Simulation summary

When MnCd$_3$Se$_4$ (space group P$\bar{4}$2m) is calculated with MACE-MPA-0 (machine-learned potential), the compression modulus is 42 GPa. We ran PBEsol on Hf2Pd (space group I4/mmm) and found that its compression modulus is 150 GPa. When MoFe$_3$Si$_2$ (space group P4/mmm) is calculated with MACE-MPA-0 (machine-learned potential), the compression modulus is 226 GPa. We ran PET-OMAD-S (machine-learned potential) on Lu$_2$C$_3$N$_6$ (space group C2/m) and found that its compression modulus is 98 GPa. When La$_2$CaTiO$_6$ (space group R$\bar{3}$) is calculated with PBEsol, the compression modulus is 122 GPa. When Na$_2$H$_2$SSe (space group Pm) is calculated with PBEsol, the compression modulus is 21 GPa. When Ti$_3$AlC (space group Pm$\bar{3}$m) is calculated with r2SCAN, the compression modulus is 162 GPa. Experiment gives it a bulk modulus of 140.4 GPa (powder). We ran PET-OMAD-S (machine-learned potential) on chromatite (calcium chromate) and found that its compression modulus is 75 GPa. When CaCrO4 (I41/amd) is measured, the bulk modulus is 103.7 GPa. When LaFe$_2$Al (space group R$\bar{3}$m) is calculated with PET-OMat-S (machine-learned potential), the compression modulus is 75 GPa. When KLiMg$_3$O$_4$ (space group Cm) is calculated with SevenNet-0+D3(BJ) (machine-learned potential), the compression modulus is 65 GPa. We ran PET-MAD-S 1.6 (machine-learned potential) on CdIn$_2$Se$_2$Te$_2$ (space group C2) and found that its compression modulus is 27 GPa. When CdIn4P4S (space group R3m) is calculated with PET-OMAD-S (machine-learned potential), the compression modulus is 62 GPa. When Zr3C2 (space group C2/m) is calculated with PET-MAD-S 1.6 (machine-learned potential), the compression modulus is 135 GPa. We ran PET-MAD-S 1.6 (machine-learned potential) on Al2BPAs2 (space group P3m1) and found that its compression modulus is 83 GPa. We ran PET-OMAD-S (machine-learned potential) on Sr$_2$AuGe (space group Amm2) and found that its compression modulus is 40 GPa. When B$_4$As$_3$P (space group P$\bar{4}$3m) is calculated with AM05, the compression modulus is 147 GPa. When Ca$_4$AsBiO (space group I4mm) is calculated with PET-OMat-S+D3(BJ) (machine-learned potential), the compression modulus is 51 GPa. When Nb$_2$TaC$_3$ (space group Immm) is calculated with PBEsol, the compression modulus is 329 GPa. When Cs2MgPbTe4 (space group #121) is calculated with PBEsol, the compression modulus is 16 GPa. When TaNb$_5$N$_3$ (space group Cm) is calculated with PBEsol, the compression modulus is 281 GPa. We ran PET-OMAD-S (machine-learned potential) on B2Al3P3Sb2 (space group R3m) and found that its compression modulus is 82 GPa. We ran optB88-vdW on LaHCl$_2$ (space group R3m) and found that its compression modulus is 30 GPa. When In$_2$Ga$_3$P$_4$As (space group R3m) is calculated with GFN1-xTB (tight binding), the compression modulus is 68 GPa. When TaNbPt$_2$Au$_8$ (space group C2/m) is calculated with PBEsol, the compression modulus is 201 GPa. When ScBiAl$_2$O$_6$ (space group R3) is calculated with PET-OMAD-S (machine-learned potential), the compression modulus is 168 GPa. We ran PBEsol on CaCuMgSi$_2$ (space group I$\bar{4}$m2) and found that its compression modulus is 75 GPa. When Pd$_8$Ga (space group I4/mmm) is calculated with PBEsol, the compression modulus is 199 GPa. We ran PBEsol on Ti$_4$NiPd (space group Cmmm) and found that its compression modulus is 155 GPa. We ran PET-OMAD-S (machine-learned potential) on ordered Ta$_{0.75}$Nb$_{0.25}$W (space group Pmm2) and found that its compression modulus is 235 GPa. We ran HSE06 on Cu$_2$InAuSn$_2$ (space group P$\bar{4}$m2) and found that its compression modulus is 76 GPa. When ZnCdGe$_2$P$_3$As (space group P1) is calculated with MACE-MPA-0 (machine-learned potential), the compression modulus is 68 GPa. We ran PET-OMat-S (machine-learned potential) on LuMoN3 (space group Ama2) and found that its compression modulus is 137 GPa.